At the r2SCAN+SOC level, SrAg₂Zn in R3m shows a density of states within about 0.2 eV of the Fermi level of 0.414 states/eV per atom and a mean Fermi velocity of 7.879 10⁵ m/s. According to GLLB-SC, AuBiS2 in R-3m has a calculated smallest direct gap of 2.764 eV. At the PET-OMat-S (machine-learned potential) level, hafnium germanate in Pmmm shows a volume of 11.4 Å³ per atom. In experiments on HfGeO4 (I41/a), the volume is 10.34 Å³/atom (diffraction). According to hybrid DFT (HSE06), Ba4BiAsO8 in Cmmm (+1.5% uniaxial strain along [100]) (remark: without LO-TO splitting) has a top optical phonon of 680 cm⁻¹. According to DFT (PBEsol), LiTaRuSi in F-43m has a bulk modulus of 202 GPa. At the PET-MAD-S 1.6 (machine-learned potential) level, Mg₂CdZn₂O₅ in R-3m (+1.5% uniaxial strain along [1-100]) (remark: doubtful: the result may have an error that comes from the set-up or the analysis) shows a mean lattice thermal conductivity at 300 K of 5.615 W/(m K), a lattice thermal conductivity across the c axis at 300 K of 6.306 W/(m K), a lattice thermal conductivity along the c axis at 300 K of 4.232 W/(m K) and a mean lattice thermal conductivity at 300 K with a single isotope of each element of 5.695 W/(m K). At the DFT (PBEsol) level, KCdYF₆ in P312 shows an elastic constant C33 of 19.96 GPa, an elastic constant C44 of 11.54 GPa, a Poisson's ratio (Hill average) of 0.309, a longitudinal speed of sound in a polycrystal of 3.391 km/s, a transverse speed of sound in a polycrystal of 1.782 km/s and an elastic Debye temperature of 224.5 K. At the PET-OMAD-S (machine-learned potential) level, MgSn2HgSe4 in P2/m shows an energy of formation of -0.55 eV per atom. According to DFT (r2SCAN), MgIn₂SnAs₄ in I-42m (remark: without LO-TO splitting) has a top optical phonon of 290 cm⁻¹. According to DFT (r2SCAN), K₄Na₂AsSb in P-6m2 (remark: without LO-TO splitting) has a top optical phonon of 172 cm⁻¹. At the hybrid DFT (HSE06) level, AuLiCuPSe₄ in I-4 (+1.5% uniaxial strain along [001], other dimensions held) shows a mean distance to the nearest neighbour of 2.351 Å, a shortest distance from Cu to its first shell of neighbours of 2.437 Å and a longest distance from Cu to its first shell of neighbours of 2.437 Å. According to DFT (r2SCAN), La₂RhPtGa₆ in Amm2 has a density of states within about 0.4 eV of the Fermi level of 0.491 states/eV per atom, a shear modulus (Hill average) of 35.34 GPa, a Young's modulus (Hill average) of 94.29 GPa, a highest zone-centre vibration of the computed cell of 244.4 cm⁻¹, an energy of mixing from LaPtGa3 and LaRhGa3 in the I4mm structure of 2.108 meV/atom and a Poisson's ratio (Hill average) of 0.334. At the hybrid DFT (HSE06) level, In₂Ga₃AlAs₆ in P3m1 shows a calculated smallest direct gap of 0.879 eV. At the DFT (PBEsol) level, LuCo₂BGe in I4mm (on the lattice of LaCo2BGe) shows a density of states within about 0.2 eV of the Fermi level of 0.556 states/eV per atom, a Drude plasma energy (mean over directions) of 3.860 eV, a Drude plasma energy (in the basal plane) of 3.309 eV, a Drude plasma energy (along c) of 4.774 eV, a resistivity times mean free path, ρλ (mean over directions) of 13.31 10⁻¹⁶ Ω m² and a resistivity times mean free path, ρλ (in the basal plane) of 18.31 10⁻¹⁶ Ω m². At the hybrid DFT (HSE06) level, CGe5 in P3m1 shows a calculated band gap of 0.00 eV. According to hybrid DFT (HSE06), Zn2ScSn in P4/mmm has a density of states within about 0.2 eV of the Fermi level of 0.228 states/eV per atom and a mean Fermi velocity of 9.971 10⁵ m/s.